Computed values

| Formula | Symmetry | System | measured | Theory | Remark | Result |
|---|---|---|---|---|---|---|
| Ti2S3Te | P3m1 | at 4 GPa | - | rVV10 | - | density of states within about 0.2 eV of the Fermi level 0.384 states/eV per atom |
| UCoP2 | P4/nmm, No. 129 | ε_[001] = +2%, uniaxial | - | MGGAC | - | net magnetic moment 0.6 μB/atom |
| InSbS | C2/m | - | - | MACE-MPA-0+D3(BJ) (machine-learned potential) | - | formation energy -0.3 eV/atom |
| Lu5BiS4 | Immm, No. 71 | - | - | DFT-r2SCAN | - | formation energy -1.8 eV/atom |
| tetradymite Bi2Te2S | - | [1-100]–[0001] shear strain: +2.25% | unstrained Bi2Te2S (R-3m): band gap = 0.22 eV (polycrystal, from the Seebeck coefficient against temperature) | rev-vdW-DF2 | - | theoretical band gap 0.2 eV |
| AgCuPS4 | I-4 | - | - | DFT-PBEsol | - | density of states within about 0.2 eV of the Fermi level 0.661 states/eV per atom |
| Sn3PbO8 | Pm | +1% biaxial strain in the (001) plane | - | DFT (LDA) | - | onset of strong absorption (10 per μm) 2.232 eV; reflectance at 589 nm 19.96 %; refractive index at 589 nm 2.535; extinction coefficient at 589 nm 0.415; refractive index at 193 nm 2.188; extinction coefficient at 193 nm 0.543 |
| MnCu2 | Cmcm | - | - | mBEEF | doubtful: it includes the strain energy of another functional's geometry | formation energy -0.1 eV/atom |
| ZrTa2Mo2C5 | C2/m, No. 12 | +1% biaxial strain parallel to (100) | - | DFT-PBEsol | - | volume 11 Å³/atom |
| Hf5MoCo4 | P4/mmm, No. 123 | [100]–[001] shear strain: +3% | - | r2SCAN+rVV10 | - | theoretical band gap 0.0 eV |
| MnCo2Sn | Fm-3m | +2% uniaxial strain along [110] | unstrained MnCo2Sn (Fm-3m): volume = 13.57 Å³/atom (diffraction) | DFT-PBEsol | - | volume 13 Å³/atom |
| Sc6Zr3SO2 | C2/m, No. 12 | [001]–[010] shear strain: +4.5% | - | DFT-PBEsol | - | density of states within about 0.4 eV of the Fermi level 0.953 states/eV per atom; energy relative to the unstrained cell 4.470 meV/atom; shear stress 1.744 GPa |
| Au2ZnGeS2Se2 | Fmm2, No. 42 | - | - | DFT-HSE06 | doubtful | theoretical smallest direct gap 0.230 eV |
| C26H18Se2 | P-1 | at 2 GPa | - | DFT-r2SCAN | doubtful | mean electron effective mass 5.55 m_e |
| C28H12F4N4O2S2 | P-1, No. 2 | at 1 GPa | - | r2SCAN+D3(BJ) | doubtful: two programs disagree under rVV10 | change in volume -5.982 % |
| CoPt5Zn4 | P4/mmm, No. 123 | +0.5% biaxial strain parallel to (001) | - | DFT-PBEsol | - | net magnetic moment 0.2 μB/atom |
| Ir2Co7Ni | P3m1 | at 20 GPa | - | PET-OMat-S (machine-learned potential) | - | volume 11 Å³/atom |
| Rb2CdGeTe4 | I-42m | - | - | DFT-r2SCAN | - | mean electron effective mass 0.38 m_e |
| Sr2Nb2O7 (strontium pyroniobate) | Cmc21, No. 36 | ε_[100] = -3%, uniaxial | unstrained Sr2Nb2O7 ((110) layered perovskite, Cmc21): band gap = 4.1 eV | DFT (LDA) | - | theoretical band gap 2.8 eV |
| AlB2-type MnB2 | P6/mmm | +3.38% shear strain between [1-100] and [0001] | unstrained MnB2 (P6/mmm): ordered moment = 2.6 μB (for Mn, 77 K) | PBEsol+SOC | - | density of states within about 0.4 eV of the Fermi level 0.270 states/eV per atom; largest spin moment on one atom 2.375 μB; largest orbital moment on one atom, in size 0.003 μB |
| Cd2HgZnTe4 | Cm, No. 8 | [001]–[010] shear strain: +4.5% | - | DFT-HSE06 | - | theoretical band gap 1.0 eV |
| CsLaSn2O6 | P4/mmm, No. 123 | ε_[001] = -1%, uniaxial | - | DFT-PBEsol | doubtful | hole mass (harmonic mean over directions) 2.001 m_e |
| YCuSTe | P21/c, No. 14 | [010]–[100] shear strain: +2.25% | - | PET-OMat-S (machine-learned potential) | - | energy relative to the unstrained cell 1.017 meV/atom; shear stress 0.693 GPa |
| PbMn2Cl6 | P-31m | -1% uniaxial strain along [0001] | - | DFT-PBEsol | - | mean transverse strain 0.312 % |